Simulation summary

Q: What does GGA-PBEsol give for PbGe<sub>2</sub>Si<sub>5</sub> in No. 25 (+1.2% uniaxial strain along [001])?
A: The energy relative to the unstrained cell is 0.879 meV/atom and the uniaxial stress, positive in tension is 1.110 GPa.

Task: estimate the GGA-PBEsol result for FeCoIn in No. 156.
Answer: density of states within about 0.2 eV of the Fermi level 0.929 states/eV per atom, spin polarisation near the Fermi level -47.34 % and largest spin moment on one atom 2.658 μB

As measured, unstrained GaN (P63mc) has a volume of 11.52 Å³/atom (diffraction).
Q: What does r2SCAN+rVV10 give for NaCl-type GaN (+0.75% biaxial strain in the (110) plane)?
A: The volume is 9.4 Å³/atom.

Q: What does SevenNet-l3i5 (machine-learned potential) give for SnB<sub>2</sub>VO<sub>6</sub> in No. 148 (-2.4% uniaxial strain along [0001], other dimensions held)?
A: The energy relative to the unstrained cell is 1.767 meV/atom and the uniaxial stress, positive in tension is -2.132 GPa.

Task: estimate the rSCAN result for PbCu<sub>3</sub>InS<sub>4</sub> in No. 40 (remark: doubtful: it includes the strain energy of another functional's geometry).
Answer: formation energy -0.45 eV/atom

Task: estimate the r²SCAN result for W<sub>3</sub>MoO<sub>12</sub> in No. 107 (at 6 GPa).
Answer: volume 13.6 Å³/atom

Q: What does GGA-PBEsol give for YScPt<sub>2</sub> in No. 123?
A: The density of states within about 0.2 eV of the Fermi level is 0.603 states/eV per atom, the mean Fermi velocity is 6.307 10⁵ m/s, the shear modulus (Hill average) is 40.92 GPa, the Young's modulus (Hill average) is 111.5 GPa, the elastic constant C11 is 173.7 GPa and the elastic constant C12 is 110.7 GPa.

Task: estimate the MACE-MPA-0 (machine-learned potential) result for Hf<sub>2</sub>ZnAl in No. 123.
Answer: lowest optical phonon at the zone centre (negative if imaginary) 83.48 cm⁻¹

Task: estimate the HSE result for Hf<sub>2</sub>FeCu in No. 123 (remark: without LO-TO splitting).
Answer: highest zone-center phonon 218 cm-1

Task: estimate the GGA-PBEsol result for SrAuAs in No. 194.
Answer: volume 24.1 Å³/atom

Q: What does GGA-PBEsol give for Pb<sub>2</sub>KCuS<sub>2</sub>F<sub>2</sub> in No. 115 (remark: doubtful)?
A: The hole mass (harmonic mean over directions) is 1.103 m_e.

Q: What does AM05 give for Ta2P in Pnma (remark: doubtful: it includes the strain energy of another functional's geometry)?
A: The formation energy is -0.76 eV/atom.